DFT results

(01-12)-oriented yttrium orthoscandate surface in R-3 by r2SCAN+rVV10 => VBM depth below vacuum 5.04 eV
(100)-oriented GeIrS surface in P2_1/c by r2SCAN+rVV10 => VBM depth below vacuum 5.62 eV
(001)-oriented indium thiobromide surface in Pbca by DFT-r2SCAN => VBM depth below vacuum 7.48 eV
(100)-oriented AgInSnSe4 surface in I-4 by r2SCAN+rVV10 => VBM depth below vacuum 6.00 eV
zinc-blende BP in F-43m, (110) surface by DFT-r2SCAN => VBM depth below vacuum 5.68 eV
(10-14)-oriented AgScS2 surface in R-3m by DFT-r2SCAN => VBM depth below vacuum 5.37 eV
(10-14)-oriented CsScTe2 surface in R-3m by r2SCAN+rVV10 => VBM depth below vacuum 4.22 eV
PoTe in P-3m1, (0001) surface by r2SCAN+rVV10 => VBM depth below vacuum 5.42 eV
Li6BeO4 in P63mc, (10-10) surface by DFT-r2SCAN => VBM depth below vacuum 4.00 eV
(100)-oriented LiSrAgSiS4 surface in I-4 by r2SCAN+rVV10 => VBM depth below vacuum 5.88 eV
(100)-oriented ordered Hg0.2Zn0.8Te surface in P2_1 by r2SCAN+rVV10 => VBM depth below vacuum 5.38 eV
(100)-oriented orthorhombic germanium(II) sulfide surface by r2SCAN+D4 => VBM depth below vacuum 5.25 eV [expt.: GeS (orthorhombic (GeS-type, Pnma)): ionisation energy = 5.7 eV (photoemission)]